Computed values

Compound & Space group & Case & Method & Remark & Result & measured \\
\hline
MgGa$_{2}$ & P$\bar{6}$2m & - & r2SCAN & - & average volume per atom 18.6 Å³/atom & MgGa2 (P63/mmc): volume 19.01 Å³/atom (diffraction) \\
scheelite-type ScVO4 & I41/a & +1.5% biaxial strain in the (001) plane & r2SCAN & - & perpendicular strain ε$_{⊥}$ along the (001) normal -1.359 % & - \\
TaTi$_{3}$Ge$_{2}$ & I4mm & - & PBEsol & - & bulk modulus 157 GPa & - \\
RbKTl$_{2}$Br$_{4}$ & P2/m & - & r2SCAN0 & - & average volume per atom 38.1 Å³/atom & - \\
CsK$_{3}$Ag$_{2}$As$_{2}$ & Pm & - & HSE06 & - & G$_{VRH}$ 8.75 GPa; polycrystalline Young's modulus (Hill) 22.84 GPa; largest normal-mode wavenumber at the simulation cell's Brillouin-zone center 216.6 1/cm; mixing enthalpy with respect to Cmcm Cs$_{2}$AgAs and Cmcm K$_{2}$AgAs 15.53 meV/atom; ν (Hill average) 0.306; longitudinal acoustic velocity (polycrystalline average) 2.819 km/s & - \\
Ba2Mg3Zn & R-3m & - & HSE06 & - & average volume per atom 32.4 Å³/atom & - \\
Ba$_{2}$AgO$_{2}$F & R$\bar{3}$m & - & PET-OMAD-S (machine-learned potential) & - & C$_{44}$ 11.63 GPa; ν (Hill average) 0.375; longitudinal acoustic velocity (polycrystalline average) 3.525 km/s; transverse wave speed c$_{T}$ in a polycrystalline solid 1.578 km/s; θ$_{D}$ from the mean sound velocity 188.5 K & - \\
Li4SrSb2 & R-3m & - & HSE06 & - & calculated bandgap 1.14 eV & - \\
CaCu2SiS4 & I-42m & - & PBEsol & - & static k value 10.7 & - \\
SrIr$_{2}$O$_{6}$ & P$\bar{3}$1m & - & MS-B86bl & - & E$_{form}$ -1.09 eV atom⁻¹ & - \\
GaAsO4 & I-4 & - & mBJ & - & conduction-band effective mass 0.71 mₑ & - \\
L12 NbRu3 & Pm-3m & -1.6% biaxial strain in the (111) plane & HSE06 & without LO-TO splitting & ω$_{max}$(Γ) 226 1/cm & - \\
Zn$_{2}$SnSiBiAs$_{3}$ & P1 & - & HISS+SOC & - & calculated E$_{g}$^dir 0.790 eV; hole eff. mass (directional harmonic avg.) 0.139 mₑ & - \\
Hg$_{4}$MgS$_{4}$Te & Imm2 & - & PET-MAD-S 1.6 (machine-learned potential) & - & lowest q = 0 optical phonon frequency ν$_{opt}$ (minus sign if imaginary) 17.25 1/cm & - \\
Zn$_{2}$Si & P$\bar{3}$m1 & - & PBEsol & - & E$_{form}$ 0.18 eV atom⁻¹ & - \\
Cd$_{2}$SnO$_{4}$ & C2/m & - & PBEsol & - & hole eff. mass (directional harmonic avg.) 1.351 mₑ & - \\